{"compound": "ordered MoSe0.5Te1.5", "space_group": "Imm2", "method": "optB86b-vdW", "remark": "doubtful: it includes the strain energy of another functional's geometry", "ΔHf [eV per atom]": -0.35}
{"compound": "Co-Cu-Sn compound CoCuSn2", "space_group": "P-3m1", "method": "PBEsol", "DOS within ~0.2 eV of EF [states/eV per atom]": 0.632, "mean carrier speed at the Fermi energy [10⁵ m/s]": 5.449}
{"compound": "dhcp palladium", "space_group": "P63/mmc", "system": "(0001)-plane biaxial strain: +3%, cell clamped out of plane", "method": "GFN1-xTB (tight binding)", "remark": "without LO-TO splitting", "maximum zone-center phonon frequency (no LO-TO splitting) [cm^-1]": 168}
{"compound": "2H-ScCuO2", "space_group": "P63/mmc", "method": "HSE06", "remark": "doubtful: the step to a band edge, which was taken from another method's bands, may not hold here", "calculated minimum direct energy gap [eV]": 3.875, "expt.": "ScCuO2 (3-layer polytype, R-3m): optical gap = 3.88 eV (powder, UV-vis absorption spectra)"}
{"compound": "Zn2HgSeTe2", "space_group": "P3m1", "method": "B3LYP", "calculated E_gap [eV]": 0.82}
{"compound": "Bi4O4SeTe", "space_group": "C2/m", "method": "MACE-MPA-0 (machine-learned potential)", "Hill-averaged shear modulus GH [GPa]": 26.70, "Young's modulus (Voigt–Reuss–Hill average) [GPa]": 72.56, "Voigt-Reuss-Hill Poisson ratio ν_VRH": 0.359, "polycrystalline longitudinal sound velocity [km s⁻¹]": 3.616, "polycrystalline shear wave velocity [km s⁻¹]": 1.697, "Debye temperature from elastic constants [K]": 210.2}
{"compound": "Y3TlZnP4 (yttrium thallium zinc phosphide)", "space_group": "P-43m", "method": "PBE", "bulk modulus [GPa]": 40}
{"compound": "W-Al compound WAl", "space_group": "Cmmm", "method": "PBE", "theoretical density [g/cm3]": 11.34, "mean nearest-neighbour distance [Å]": 2.702, "unit cell dimension a [Å]": 3.253, "unit cell dimension b [Å]": 4.399, "lattice parameter c [Å]": 4.314, "avg. NN distance at the Al site (14 neighbors) [Å]": 2.898}
{"compound": "PbZnI4 (lead zinc iodide)", "space_group": "P3m1", "method": "PBE+D3(BJ)", "calculated E_gap [eV]": 1.39}
{"compound": "Sb2IrCoO6", "space_group": "P4mm", "method": "LDA", "net magnetic moment μ [μB/atom]": 0.28}
{"compound": "ilmenite-type magnesium metastannate", "method": "r2SCAN", "static k value": 9.9, "expt.": "MgSnO3 (phase not stated): static permittivity = 33 (ceramic, 293 K, at 1 MHz)"}
{"compound": "Ti-Nb-Cu-Al compound TiNbCuAl5", "space_group": "P4/mmm", "system": "+2% equibiaxial strain in (001)", "method": "PET-MAD-S 1.6 (machine-learned potential)", "average volume per atom [Å³/atom]": 15.8}